Compound	Space group	Method	Formation energy from the elements [eV/atom]	expt.
AlLiO2	P6_3mc, hexagonal	r2SCAN0	-3.0	AlLiO2 (P41212): formation enthalpy = -3.079 eV/atom (298.15 K, isoperibol solution calorimetry)